DFT results

Cs2CdH4 (I4/mmm, #139) / r2SCAN+rVV10 / density 4.60 g/cm³ / energy above competing phases 79 meV/atom / cohesive energy 1.95 eV/atom
LiGeS (P-3m1, #164) / DFT-HSE06 / calculated least direct gap 0.45 eV / density 3.06 g/cm³ / energy above competing phases 58 meV/atom
Zn5SeS4 (Imm2) / a calculation of effective masses (r2SCAN on HSE06's structure, without spin-orbit coupling) / mean hole mass 0.60 mₑ / density-of-states mass of the electrons 0.181 mₑ / electron mass in the lightest direction 0.186 mₑ / electron mass in the heaviest direction 0.187 mₑ / electrons' distance to the next band at their edge 1.69 eV / density-of-states mass of the holes 1.427 mₑ
NaBa4Sb3O (I4/mcm, #140) / r2SCAN+rVV10 / formation energy -1.6 eV per atom
B6Bi (Pm-3m, #221) / DFT-r2SCAN / magnetic moment 0.0 μB per atom
LiZrP8 (P-1, #2) / DFT-PBEsol / density 3.07 g/cm³ / states at Fermi level 0.17 per eV per atom
BiCdO2Br (Cmcm, #63) / HSE06, of the electrons alone, at long wavelengths / birefringence 0.126 / refractive index 2.180
NaAgO2 (Pnma, #62) / DFT-r2SCAN / magnetic moment 0.0 μB per atom
YMn2H6 (F-43m, #216) / DFT-r2SCAN / highest vibration at Γ, without the longitudinal shift 1764 cm⁻¹ / lowest optical vibration 120 cm⁻¹ / frequency of H in step with its own copies 1161 cm⁻¹
A15 Nb3Sn (Pm-3n) / anisotropic Eliashberg theory in r2SCAN / superconducting temperature by anisotropic Eliashberg theory in r2SCAN 33.3 K; vs experimental value: superconducting temperature 18.3 K (A15)
ellisite (Tl3AsS3) (R3m, #160) / DFT-r2SCAN / electron effective mass 0.52 electron masses
NaPd2In (I4/mmm, #139) / r2SCAN, from the optical spectrum / plasma energy of the free electrons 6.47 eV
ScAgH (P4/nmm, #129) / phonons alone in r2SCAN, at 300 K / mean free path of electrons at 300 K in r2SCAN 10.3 nm
BaMgAs2O7 (P21/c, #14) / r2SCAN+rVV10 / magnetic moment 0.0 μB per atom
CsCaI3 (Pm-3m) / DFT-r2SCAN / volume 47 Å³ per atom
dolomite-type SrSn(BO3)2 / DFT-HSE06 / magnetic moment 0.0 μB per atom
cotunnite (PbCl2) (Pnma) / the Bethe-Salpeter equation (on r2SCAN's bands) / binding energy of the lowest singlet exciton by the Bethe-Salpeter equation 0.432 eV / height of the first bright exciton above the lowest singlet 0.000 meV / total oscillator strength of the first bright exciton 0.27 per nm³ / height of the lowest singlet exciton above the lowest triplet 302.6 meV
LiBiSnI6 (P312, #149) / DFT-HSE06 / calculated least direct gap 1.95 eV
K3Ta3V2O14 (P31m) / DFT-r2SCAN / volume 14 Å³ per atom
BaMg4Hg5 (P4/mmm, #123) / r2SCAN+rVV10, for the best-conducting or the mean polarisation / energy of the lowest plasmon for the best-conducting or the mean polarisation 7.68 eV
ullmannite-type PdSbTe / r2SCAN+rVV10, for the best-conducting or the mean polarisation (remark: above a zero of ε1 at 0.97 eV that is too damped to count) / energy of the lowest plasmon for the best-conducting or the mean polarisation 17.62 eV
ZrReBe (Pnma, #62) / DFT-r2SCAN / magnetic moment 0.0 μB per atom
LiZr2N2Br2 (R-3m, #166) / DFT-r2SCAN / width of the clear window above the lowest plasmon 0.06 eV / width of the hyperbolic range of photon energy 0.39 eV / chroma C* 2 / lightness L* 39 / redness a* 0.00 / yellowness b* -2
NiCr2Se2S2 (C2/m, #12) / DFT-HSE06 / calculated least direct gap 1.63 eV
Nb4O9I2 (Imm2, #44) / r2SCAN+rVV10 / magnetic moment 0.0 μB per atom
K2Ca3Si3O10 (C2/c, #15) / DFT-r2SCAN / calculated least direct gap 5.70 eV
Li4MoO5 (Cc, #9) / r2SCAN+rVV10 / volume 9 Å³ per atom; vs experimental value: Li4MoO5 (P-1): volume 8.91 Å³/atom (diffraction)
KMgSb (P4/nmm) / DFT-r2SCAN / volume 32 Å³ per atom; vs experimental value: volume 31.65 Å³/atom (diffraction)
NaIr2B2 (Fddd, #70) / r2SCAN, from the optical spectrum / plasma energy of the free electrons 3.83 eV
YBO3 (R-3c, #167), temperature: 300, grain: 20 / Boltzmann equation in PET-MAD, on a structure that the potential relaxed and DFT didn't / share of the lattice thermal conductivity that is tunnelling between modes at 300 K by the Boltzmann equation in a learned potential 5 % / share of the heat-carrying phonons' scattering that is by four-phonon collisions at 300 K by the Boltzmann equation in a learned potential 7 % / free path beyond which half of the heat is carried at 300 K by the Boltzmann equation in a learned potential 15.2 nm / mean lattice thermal conductivity in grains of 20 nm at 300 K by the Boltzmann equation in a learned potential 3.75 W/(m K)
CaRhHgH (P-6m2, #187) / DFT-r2SCAN / phonon-limited resistivity at 300 K along the best direction in r2SCAN 10.79 μΩ cm / ratio of the highest to the lowest resistivity by direction in r2SCAN 1.12 / phonon-limited resistivity at 77 K by Ziman's formula in r2SCAN 1.75 μΩ cm / rise of the phonon-limited resistivity with temperature at 300 K 0.40 % per K / Drude lifetime of the electrons at 300 K in r2SCAN 18.5 fs / plasma energy in r2SCAN 4.87 eV
CaBr2·H2O (Imm2, #44) / r2SCAN+rVV10 / density 3.49 g/cm³ / energy above competing phases 8 meV/atom / cohesive energy 3.82 eV/atom